InBP₂ (R3m), P = 4.5 GPa; GGA-PBEsol; lattice constant a 3.538 Å; lattice constant c 18.75 Å; density 4.597 g/cm³; mean distance to the nearest neighbour 2.092 Å
Ta₂GeC (P4̄m2); GGA-PBE; volume 19 Å³/atom
gallium mononitride; RPBE; volume 12 Å³/atom [experiment: volume = 11.52 Å³/atom (diffraction)]
InAlAsSb (Pmm2), +0.5% biaxial strain in the (001) plane; PET-MAD-S 1.6 (machine-learned potential) (remark: without LO-TO splitting); highest zone-center phonon 324 cm-1
beta-cristobalite silicon(IV) oxide (Fd3̄m), uniaxial strain ∥ [111]: -2.4%; LDA; volume 17 Å³/atom [experiment: unstrained SiO2 (Fd-3m): volume = 15.04 Å³/atom (diffraction)]
Ni2In-type FeNiGe, (112̄0) plane strained biaxially by +2.4%, remaining dimensions unchanged; LDA (VWN); density of states within about 0.2 eV of the Fermi level 1.096 states/eV per atom; spin polarisation near the Fermi level -56.23 %; largest spin moment on one atom 2.357 μB
KNaWCl6 (F-43m); revPBE (remark: doubtful: it includes the strain energy of another functional's geometry); formation energy -1.1 eV/atom
manganic chloride (P3₂12); LDA (remark: not the ground state); largest spin moment on one atom 3.955 μB
Ba2Zn3As2O2 (I4/mmm); SevenNet-0 (machine-learned potential); lowest optical phonon at the zone centre (negative if imaginary) 52.36 cm⁻¹
PbSnHfTiO₆ (F4̄3m), P = 6 GPa; GGA-PBE; theoretical band gap 2.1 eV
ordered Ta₀.₅Nb₀.₅Ru₃ (P4/mmm); PET-OMat-S (machine-learned potential); lowest optical phonon at the zone centre (negative if imaginary) 100.9 cm⁻¹
In6TeS5, sheet, +0.75% uniaxial strain along a shortest lattice vector; GGA-PBEsol (remark: doubtful); electron affinity 4.5 eV
In3AlAs4 (R3m), +1.5% biaxial strain in the (0001) plane, other dimensions held; GGA-PBEsol; energy relative to the unstrained cell 5.283 meV/atom; mean in-plane stress, positive in tension 2.001 GPa
LiGaSTe (P3m1); GGA-PBE; formation energy -0.6 eV/atom
Hf2Ge2SeS (P4mm); PET-OMAD-S (machine-learned potential); bulk modulus 122 GPa
CoPd (P4/mmm), +1% (001) biaxial strain; MACE-MPA-0 (machine-learned potential); energy relative to the unstrained cell 1.751 meV/atom; mean in-plane stress, positive in tension 2.051 GPa